{"compound": "VInF3", "space_group": "Pm-3m", "method": "TPSSh", "total magnetic moment per atom [Bohr magnetons per atom]": 0.00}
{"compound": "Hf2WAl3", "space_group": "No. 166", "system": "-1.5% uniaxial strain along [0001]", "method": "HSE06", "volume [Å3/atom]": 17.4}
{"compound": "ScSnTe", "space_group": "No. 129", "system": "+1% biaxial strain in the (001) plane", "method": "LDA", "density of electronic states g(E) within roughly 0.2 eV on either side of the Fermi level [states/eV per atom]": 0.516, "E(ε) − E(0) [meV/atom]": 2.417, "average in-plane stress (σ_xx + σ_yy)/2 (tensile > 0) [GPa]": 1.606}
{"compound": "RbNaCdTe2", "space_group": "No. 119", "method": "r2SCAN+D4", "E_f [eV atom⁻¹]": -0.95}
{"compound": "MgSnO3", "space_group": "R3c", "method": "SCAN", "remark": "doubtful: it includes the strain energy of another functional's geometry", "E_f [eV atom⁻¹]": -2.40}
{"compound": "Na3HF2", "space_group": "Immm", "method": "r2SCAN", "lattice constant a [angstrom]": 3.291, "length of lattice vector b [angstrom]": 4.642, "length of lattice vector c [angstrom]": 9.869, "ρ [g cm⁻³]": 2.379, "avg. NN distance r_NN [angstrom]": 2.305}
{"compound": "RbKNaBi", "space_group": "No. 216", "method": "LDA", "volume [Å3/atom]": 33.0}
{"compound": "Rh8CoNi", "space_group": "No. 10", "method": "PBEsol", "average distance between Co and its 12 nearest neighbours [angstrom]": 2.602, "average distance between Ni and its 12 nearest neighbours [angstrom]": 2.604}
{"compound": "SrRhGa", "space_group": "P4/nmm", "method": "PBEsol", "elastic modulus C33 [GPa]": 40.87, "elastic modulus C44 [GPa]": 23.48, "ν_VRH": 0.218, "isotropic aggregate V_P [km s⁻¹]": 3.569, "transverse acoustic velocity v_T in polycrystalline form [km s⁻¹]": 2.143, "Debye temperature from elastic constants [K]": 247.4}
{"compound": "La2Ir2Ni", "space_group": "No. 71", "system": "+1.5% biaxial strain in the (001) plane", "method": "HSE06", "density of electronic states g(E) within roughly 0.2 eV on either side of the Fermi level [states/eV per atom]": 0.377, "E(ε) − E(0) [meV/atom]": 6.527, "average in-plane stress (σ_xx + σ_yy)/2 (tensile > 0) [GPa]": 3.216}
{"compound": "SnWSSe3", "space_group": "No. 156", "method": "rev-vdW-DF2", "volume [Å3/atom]": 22.7}
{"compound": "Ca4LaB3O10", "space_group": "Cm", "system": "at 10 GPa", "experiment": "Ca4LaB3O10 (Cm) at ambient pressure: static permittivity 9.87 (along a, free permittivity ε11)", "method": "PBEsol", "low-frequency dielectric constant": 10.4}
{"compound": "CuAl5", "space_group": "P-3m1", "method": "HSE06", "density of electronic states g(E) within roughly 0.2 eV on either side of the Fermi level [states/eV per atom]": 0.344}
{"compound": "LiVOsSn", "space_group": "No. 216", "method": "PBE0", "calculated min. direct gap [eV]": 2.033}
{"compound": "NbRhIr2", "space_group": "No. 123", "method": "PBEsol", "Debye temperature from elastic constants [K]": 473.4}
{"compound": "Lu2WO6", "space_group": "I-42m", "experiment": "Lu2WO6 (P2/c): volume 11.96 Å³/atom (300 K, diffraction)", "method": "PET-MAD-S 1.6 (machine-learned potential)", "volume [Å3/atom]": 13.5}
{"compound": "MoBr6", "space_group": "No. 162", "system": "at 3 GPa", "method": "rVV10", "volume [Å3/atom]": 26.1}
{"compound": "LiS8", "space_group": "No. 5", "method": "AM05", "E_f [eV atom⁻¹]": -0.04}
{"compound": "B3 MgSe", "system": "-1.2% biaxial strain in the (001) plane", "experiment": "unstrained MgSe (phase not stated): density 4.21 g/cm³", "method": "r2SCAN", "ρ [g cm⁻³]": 3.302, "avg. NN distance r_NN [angstrom]": 2.565, "minimum distance from Se to its nearest neighbors [angstrom]": 2.565, "longest Se bond length in the first coordination shell [angstrom]": 2.565, "out-of-plane strain ε_⊥ for the (001) orientation [%]": 1.601}
{"compound": "CaIn2S3O", "space_group": "No. 8", "system": "on the lattice of CaBi2S3O", "method": "SevenNet-l3i5 (machine-learned potential)", "remark": "without LO-TO splitting", "ω_max(Γ) [cm-1]": 397}
{"compound": "GaSb3STe5", "space_group": "No. 160", "method": "HSE06", "density of electronic states g(E) within roughly 0.2 eV on either side of the Fermi level [states/eV per atom]": 0.067}
{"compound": "Mo2O3", "space_group": "No. 167", "system": "+1% uniaxial strain along [11-20]", "method": "r2SCAN", "density of electronic states g(E) within roughly 0.2 eV on either side of the Fermi level [states/eV per atom]": 0.142}
{"compound": "scheelite-type ZrGeO4", "system": "+4.5% biaxial strain in the (001) plane", "method": "HSE06", "calculated VBM–CBM gap [eV]": 5.06}
{"compound": "CaPd3B", "space_group": "No. 99", "system": "+4.5% shear strain between [001] and [110]", "method": "PET-OMat-S (machine-learned potential)", "wavenumber of the lowest-lying optical phonon at the Brillouin zone centre (negative if imaginary) [cm-1]": 103.4}
{"compound": "AgPtSb", "space_group": "No. 216", "system": "on the lattice of CuPtSb", "method": "PBEsol", "remark": "doubtful: differences from other cells or methods may come from unequal k-meshes, smearings or other settings", "λ_ep": 2.421, "electronic MFP λ_e (T = 300 K) [nm]": 1.723}
{"compound": "Lu2NiZn", "space_group": "No. 225", "method": "SOGGA", "E_f [eV atom⁻¹]": -0.36}
{"compound": "Zn4STe3", "space_group": "No. 160", "method": "GAM", "remark": "doubtful: it includes the strain energy of another functional's geometry", "E_f [eV atom⁻¹]": -0.33}
{"compound": "Ba2CuO3", "space_group": "No. 71", "method": "HISS", "density of electronic states g(E) within roughly 0.4 eV on either side of the Fermi level [states/eV per atom]": 0.086}
{"compound": "NiZrF6", "space_group": "No. 148", "method": "HISS", "volume [Å3/atom]": 16.0}
{"compound": "NbNi2Mg", "space_group": "P4/mmm", "system": "on the lattice of NbNi2In", "method": "LDA", "density of electronic states g(E) within roughly 0.2 eV on either side of the Fermi level [states/eV per atom]": 0.647, "average Fermi velocity [10⁵ m/s]": 3.436}
{"compound": "Be2SnSiAs4", "space_group": "No. 82", "system": "-1.6% biaxial strain in the (110) plane", "method": "r2SCAN+rVV10", "volume [Å3/atom]": 19.9}
{"compound": "InAlPAs", "space_group": "No. 25", "system": "on the lattice of InGaPAs", "method": "PET-OMAD-S (machine-learned potential)", "remark": "without LO-TO splitting", "ω_max(Γ) [cm-1]": 408}